Calculated properties

DFT (LDA) gives CuMn2InS4 [No. 121] (remark: doubtful: it includes the strain energy of another functional's geometry) an E_form of -0.59 eV atom⁻¹.

hybrid DFT (HSE06) gives CsCuF3 [No. 127] an E_form of -2.28 eV atom⁻¹.

PET-MAD-S 1.6 (machine-learned potential) predicts that AgIn3As2S2 [No. 115] has a c44 of 17.34 GPa, a polycrystalline Poisson's ratio ν (Hill average) of 0.365, a polycrystalline longitudinal sound velocity of 3.812 km s⁻¹, a polycrystalline transverse sound velocity of 1.756 km s⁻¹ and an elastic-constant Debye temperature TD of 197.6 K.

Stillinger-Weber (force field) predicts that HgZn3S4 [No. 38] (Imm2 site ordering) has an E − E(P-43m ordering) of 5.031 meV atom⁻¹.

DFT (r2SCAN) predicts that TaWMo2C4 [No. 156] (biaxial ε∥ = -1%, (0001) plane) has a cell volume per atom of 10.5 Å3/atom.

DFT (r2SCAN) predicts that Rh10SnGe5 [No. 6] (+3% equibiaxial strain in (001), other strain components zero) has an average distance from each atom to its closest neighbor of 2.473 Å, a shortest Sn–X distance (X in the first shell) of 2.678 Å and a longest Sn–neighbour distance in the first coordination sphere of 3.308 Å.

hybrid DFT (HSE06) gives wurtzite-stannite CZGeS a unit-cell edge length a of 7.447 Å, a lattice constant b of 6.536 Å, a c-axis length of 6.199 Å, a mass per unit volume of 4.330 g/cm^3 and an average distance from each atom to its closest neighbor of 2.262 Å. As measured, Cu2ZnGeS4 (Pmn21) has a = 7.509, b = 6.479, c = 6.192 Å (powder, on the paper's own axes) and a density of 4.35 g/cm³ (orthorhombic wurtz-stannite, calculated from X-ray cell).

CHGNet 0.3.0 (machine-learned potential) gives PbGe3C2 [P3m1] (-1.5% biaxial strain in the (11-20) plane) (remark: doubtful: it relaxed to a cell whose proportions differ from the given one's by over 8%) a cell volume per atom of 18.3 Å3/atom.

GW (G0W0 from LDA) gives NaMgSb [P4/nmm] (+2% uniaxial strain along [110]) a computed VBM–CBM gap of 1.66 eV.

hybrid DFT (HSE06) gives AsTaO4 [No. 36] a computed lowest direct band-gap energy E_dir of 4.287 eV.

rVV10 predicts that CH7N7O4 [No. 7] (at p = 4 GPa) (remark: doubtful) has a harmonic mean of the directional hole effective masses of 5.269 m_e.

rev-vdW-DF2 predicts that C8H6O4S2W [No. 2] has a harmonic mean of the directional hole effective masses of 3.795 m_e.

GFN1-xTB (tight binding) predicts that V4TiC5 [R-3m] (at 3 GPa) has a cell volume per atom of 8.7 Å3/atom.

DFT (r2SCAN) gives nickeline (nickel monoarsenide) (biaxial ε∥ = +0.75%, (0001) plane) a N(E) within ~0.2 eV of EF of 0.514 states/eV per atom, an average Fermi velocity of 5.839 10⁵ m/s, an E_strained − E_unstrained of 1.308 meV atom⁻¹ and a ⟨σ∥⟩ (tension positive) of 1.988 GPa.

hybrid DFT (HSE06) gives Nb6AlGa [No. 200] (cell parameters taken from Nb6AlSn) a N(E) within ~0.2 eV of EF of 0.960 states/eV per atom.

DFT (r2SCAN) gives Ru4Cu3Al3 [No. 8] (biaxial ε∥ = +1.6%, (001) plane) a longest Ru–neighbour distance in the first coordination sphere of 2.936 Å and an out-of-plane strain normal to (001) of -2.013 %.

OFR2 gives C23H12F3NO6S4 [No. 2] an electron effective mass m* of 5.07 m_e.

hybrid DFT (HSE06) predicts that pyrochlore-type indium pyrosilicate (at p = 10 GPa) has a computed lowest direct band-gap energy E_dir of 4.637 eV.

DFT (r2SCAN) predicts that Y2Co4Si3P [No. 99] (nonmagnetic calculation) has a N(E) within ~0.2 eV of EF of 0.587 states/eV per atom and an E − E(FM start) of 30.72 meV per Co atom.

DFT-PBEsol predicts that RbAuTeSe2 [No. 15] (cell parameters taken from CsAuTeSe2) has a G_VRH of 6.64 GPa, a polycrystalline Young's modulus (Hill) of 16.73 GPa, a polycrystalline Poisson's ratio ν (Hill average) of 0.260, a polycrystalline longitudinal sound velocity of 1.860 km s⁻¹ and a polycrystalline transverse sound velocity of 1.059 km s⁻¹.

DFT-PBEsol predicts that MnFe6 [No. 12] (uniaxial strain ε = +1% along [010]) (remark: not the ground state; doubtful) has a total magnetic moment per atom of 0.13 μB per atom.

WC predicts that hafnium(IV) oxide (HfO2) [No. 205] (cell parameters taken from PtO2) has an electron effective mass m* of 0.56 m_e.

hybrid DFT (HSE06) predicts that MgPt5P [No. 123] (remark: doubtful: it includes the strain energy of another functional's geometry) has an E_form of -0.75 eV atom⁻¹.

hybrid DFT (HSE06) predicts that Ga4AlAs2Sb3 [No. 44] (biaxial ε∥ = +2%, (100) plane) has a cell volume per atom of 27.2 Å3/atom.

WC predicts that AgSnTlS3 [No. 63] (biaxial ε∥ = -0.8%, (001) plane) has a computed lowest direct band-gap energy E_dir of 0.434 eV.

rVV10 predicts that C4Cl3CoO4Sn [R3] has an E_form of -0.90 eV atom⁻¹.

HISS gives Fe2NiSn [No. 123] (cell parameters taken from Ir2NiSn) a lowest ω_opt(Γ) (< 0 if imaginary) of 106.0 1/cm.

SevenNet-l3i5 (machine-learned potential) predicts that Ti4C3 [No. 166] has a c44 of 68.38 GPa, a polycrystalline Poisson's ratio ν (Hill average) of 0.262, a polycrystalline longitudinal sound velocity of 8.316 km s⁻¹, a polycrystalline transverse sound velocity of 4.721 km s⁻¹ and an elastic-constant Debye temperature TD of 689.7 K.

r²SCAN+rVV10 predicts that BaCaMnO4 [No. 107] (uniaxial strain ε = +0.5% along [001]) (remark: doubtful) has a harmonic mean of the directional hole effective masses of 1.379 m_e.

SCAN0 gives SrNiO3 [P63mc] a computed lowest direct band-gap energy E_dir of 4.285 eV.

DFT (r2SCAN) gives V5Ir [No. 65] (at p = 8 GPa) a N(E) within ~0.2 eV of EF of 0.706 states/eV per atom.

DFT (r2SCAN) predicts that Ba2LaNbO6 [No. 12] (+1.5% shear, axes [010] and [100]) has a computed lowest direct band-gap energy E_dir of 3.704 eV.